Calculated properties

monoclinic SnNH3BrCl in Cm; rev-vdW-DF2; ΔH_f -0.65 eV atom⁻¹
cubic ZnBeC in F-43m; r²SCAN; ΔH_f 0.40 eV atom⁻¹
orthorhombic Bi2SiO5 in Cmc21; r²SCAN+rVV10; ΔH_f -2.05 eV atom⁻¹
NiTa2O6 in Pbcn; r²SCAN+U; largest atomic magnetic moment 1.71 μ_B; net magnetization 0.00 T; E(lowest non-FM order) − E(FM) -4 meV per magnetic atom [measured: NiTa2O6 (P42/mnm): ordered moment 1.93 μB (for Ni, at 2 K, by neutron diffraction, on a powder)]
trigonal Si8BC8P in P3m1; r²SCAN+rVV10; crystal density 3.20 g/cc; E_compound − E_competing phases 36 meV atom⁻¹; crystal binding energy relative to isolated atoms 6.42 eV atom⁻¹
zinc-blende AlN, temperature: 300, grain: 20; Boltzmann equation in the hybrid HSE06; orientationally averaged κ_ph at T = 300 K from the BTE with HSE06 force constants 313.63 W/m-K; LTC in the most thermally resistive direction at 300 K from the phonon Boltzmann equation at the HSE06 level 313.63 W/m-K; ratio of largest to smallest principal lattice thermal conductivity at 300 K from the phonon Boltzmann equation at the HSE06 level 1.00; mean relative phonon linewidth at 300 K (BTE, HSE06) 0.18 %; relative coherence contribution to the lattice thermal conductivity at 300 K (BTE, HSE06) 0.57 %; orientation-averaged phonon thermal conductivity at 300 K for a crystallite size of 20 nm, calculated with the HSE06 hybrid functional 39.9 W/m-K [measured: AlN (wurtzite, P63mc): thermal conductivity 2.5 W/(cm K) (single crystal, 300 K)]
monoclinic CoCrB2O6 in P2/c; r²SCAN+U; cell volume per atom 8.3 Å³ per atom
monoclinic Ca3As2O6 in P21/c, temperature: 300, mass of: As, mass: 209.0; Boltzmann equation in PET-MAD, on a structure that the potential relaxed and DFT didn't, with As's mass set to 209; coherence fraction κ_C/κ_L at 300 K (MLIP, BTE, one element's mass changed) 35.63 %; four-phonon scattering fraction for heat-carrying phonons at 300 K (BTE, MLIP, one element's mass changed) 10.2 %; phonon mean free path at 50% cumulative lattice thermal conductivity at 300 K (BTE, machine-learning potential, one element's mass changed) 10.8 nm; a-axis lattice thermal conductivity at 300 K (BTE, machine-learned potential, atomic mass of one element modified) 1.22 W/m-K; lattice thermal conductivity along the b axis at 300 K from the Boltzmann transport equation using a machine-learning potential with the atomic mass of one element changed 1.04 W/m-K; lattice thermal conductivity along the c axis at 300 K (BTE, machine-learning potential) with the atomic mass of one element changed 1.17 W/m-K
tetragonal ordered In0.8Ga0.2N in P42/mnm; r²SCAN+rVV10; bulk modulus B 142 GPa
cubic InY3O in Pm-3m; r²SCAN; crystal density 6.08 g/cc; E_compound − E_competing phases 15 meV atom⁻¹; crystal binding energy relative to isolated atoms 5.09 eV atom⁻¹; density of states at the Fermi energy 0.58 per eV per atom
SrSnN2 in R-3m; HSE06; computed band gap E_g 2.22 eV
orthorhombic SnAl3LiSb2 in Imm2; a fit to the RPA's screening (on r²SCAN's bands); screening parameter μ 1.12 Å⁻¹
orthorhombic Hf8Ca3Ba5O24 in Pmm2, temperature: 300; Boltzmann equation in PET-MAD, on a structure that the potential relaxed and DFT didn't; average phonon thermal conductivity at 300 K from Boltzmann transport with an ML potential 1.99 W/m-K; lattice thermal conductivity along the most conductive direction at 300 K from the Boltzmann transport equation with a machine-learned potential 2.11 W/m-K; lattice contribution to the thermal conductivity at 300 K, minimized over direction (Boltzmann equation, ML interatomic potential) 1.87 W/m-K; κ_L anisotropy (max/min) at 300 K from the phonon BTE with an ML potential 1.13; Tr(κ_L)/3 of the isotope-pure crystal at 300 K from the phonon Boltzmann equation with an ML interatomic potential 1.99 W/m-K; mean ratio of phonon linewidth to phonon frequency at 300 K from the Boltzmann equation with MLIP force constants 4.75 %
tetragonal SnBa5Br4 in I4/m; r²SCAN; ΔH_f -1.73 eV atom⁻¹
tetragonal MoHfN in P4/nmm; r²SCAN; crystal density 12.15 g/cc; E_compound − E_competing phases 35 meV atom⁻¹; crystal binding energy relative to isolated atoms 6.87 eV atom⁻¹; density of states at the Fermi energy 0.35 per eV per atom
α-PbO2, (110) surface plane; r²SCAN; E_surf 0.92 J/m^2
Ta7Rh6B8 in P6/m; r²SCAN; crystal density 13.32 g/cc; E_compound − E_competing phases 31 meV atom⁻¹; crystal binding energy relative to isolated atoms 7.24 eV atom⁻¹; density of states at the Fermi energy 0.39 per eV per atom
hexagonal AuMg2 in P6222; r²SCAN; cell volume per atom 18.5 Å³ per atom [measured: AuMg2 (Pnma): volume 19.01 Å³/atom (diffraction)]
orthorhombic Ga3GeCN3 in Pmn21; r²SCAN; cell volume per atom 11.5 Å³ per atom
triclinic Co6Ni7BaO18 in P-1; r²SCAN+U; largest atomic magnetic moment 1.67 μ_B; net magnetization 0.00 T; E(lowest non-FM order) − E(FM) -31.6 meV per magnetic atom
tetragonal In4CdAg3 in I4/mmm, (213) surface plane; r²SCAN+rVV10; E_surf 0.68 J/m^2
orthorhombic In3AuPd2Ti3Li2 in Imm2, (010) surface plane; r²SCAN; E_surf 1.41 J/m^2
tetragonal HgPt in P4/mmm; Ziman's formula (on r²SCAN's electron-phonon coupling, with PBEsol's spin-orbit correction); d ln ρ_e-ph/dT at T = 300 K (r2SCAN, SOC-corrected where applicable) 0.340 % per K
orthorhombic CaTeO3 in Pnma, temperature: 300; r²SCAN; r2SCAN BTE lattice thermal conductivity along c at 300 K 4.62 W/m-K
orthorhombic In5As3S3 in Pmm2; r²SCAN+rVV10; cell volume per atom 28.0 Å³ per atom
MgSb2I2 in R-3m; HSE06 with spin-orbit coupling where it matters, over all directions; CBM effective mass 0.36 m0
Sc2CS in R-3m, (10-14) surface; r²SCAN; WF 4.03 eV
PrWN3 in Pna21, (100) surface; r²SCAN; E_surf 1.36 J/m^2
orthorhombic BN in Imm2; a learned potential, quasi-harmonic to first order, on a structure that the potential relaxed and DFT didn't; direction-averaged linear CTE at 300 K (MLIP) -0.6 10⁻⁶/K; average coefficient of linear thermal expansion between 300 and 1000 K from a machine-learned interatomic potential 1.0 10⁻⁶/K; Grüneisen parameter γ at 300 K (MLIP) -0.15; thermal pressure coefficient αK_T at 300 K (MLIP) -0.22 MPa/K; axial thermal expansivity along a at T = 300 K using a machine-learned force field -2.4 10⁻⁶/K; α_b (300 K, MLIP) -1.5 10⁻⁶/K [measured: BN (hexagonal): linear thermal expansion coefficient 1.2 10⁻⁶/K (in the basal plane, 298 K, pyrolytic (CVD), turbostratic); BN (hexagonal, P63/mmc): linear thermal expansion coefficient 0.59 10⁻⁶/K (ceramic, 297 to 623 K, hot-pressed, 97% BN, perpendicular to molding pressure)]
Heusler AlTaRu2, (331) surface plane; r²SCAN; E_surf 3.26 J/m^2
tetragonal SrO2 in I4/mmm; r²SCAN; static dielectric constant κ 12.3
cubic Ge3N4 in I-43d, temperature: 300; Boltzmann equation in r²SCAN; mean relative spectral width of the phonon modes at 300 K from Boltzmann transport theory at the r²SCAN level 0.18 %